Simulation summary

formula	symmetry	case	functional	remark	result	expt.
NaBaZrBiO₆	No. 216	biaxially strained by +0.5% in the (001) plane	GGA-PBEsol	doubtful	electron band mass 0.34 m_0	-
Ge3Ti5C5Sn3	P3m1	-	rSCAN	doubtful: it includes the strain energy of another functional's geometry	ΔEf 0.26 eV atom⁻¹	-
TiNiTl	No. 189	-	SevenNet-0 (machine-learned potential)	doubtful: it relaxed to a cell whose proportions differ from the given one's by over 8%	ΔEf -0.02 eV atom⁻¹	-
Pb₂ZrSnO₆	No. 25	biaxially strained by +2.4% in the (010) plane	GGA-PBEsol	-	maximum distance from Zr to its first-shell neighbors 2.317 Å; strain perpendicular to the (010) plane -1.456 %	-
LuPtSn	No. 189	-	r²SCAN	-	atomic volume 20.9 Å³/atom	-
Ag₃In₃SnSb	No. 25	[010] axis strained uniaxially by -2.4%	MACE-MPA-0 (machine-learned potential)	-	total energy per atom referenced to zero strain 1.055 meV atom⁻¹; σ_uniaxial (tensile > 0) -0.629 GPa	-
MgGd6Si2S14	P3	-	PBE+U	-	maximum site-projected spin moment 6.860 Bohr magnetons	-
TiZr2TaSe8	C2/m	-1.5% biaxial strain in the (100) plane	PBE+D3(BJ)	doubtful: the average over energy may be far from the value at the Fermi level itself, and can even change the other way	density of states within about 0.4 eV of the Fermi energy 0.356 states/eV per atom	-
cubic SrZrO3	Pm-3m	at 6 GPa	GW (G0W0 from PBE)	-	computed minimum vertical band gap 5.296 eV	-
HfTiS4	P-3m1	+2.4% uniaxial strain along [0001], other dimensions held	r2SCAN+rVV10	without LO-TO splitting	highest Γ-point phonon frequency 366 1/cm	-
wurtzite GaN	P63mc	-	r²SCAN	without LO-TO splitting	highest Γ-point phonon frequency 696 1/cm	highest zone-centre phonon = 692 cm⁻¹ (300 K, inelastic x-ray scattering)
AlB2-type CaSi₂	-	-	r²SCAN	-	ΔEf -0.33 eV atom⁻¹	CaSi2 (R-3m): formation enthalpy = -151.04 kJ/mol, or -0.52181 eV/atom
Bi₂Te₂S	No. 166	biaxially strained by +3.6% in the (0001) plane	PBE+D3(BJ)	-	strain perpendicular to the (0001) plane -4.240 %	-
LaScO₃	No. 156	pressurized to 2 GPa	r²SCAN	-	electron band mass 1.04 m_0	-
Hg₂TiO₄	No. 139	-	GGA-PBE	-	ΔEf -1.23 eV atom⁻¹	-
Sb2Se2Te	R3m	-	rev-vdW-DF2	-	atomic volume 29.8 Å³/atom	volume = 28.79 Å³/atom (diffraction)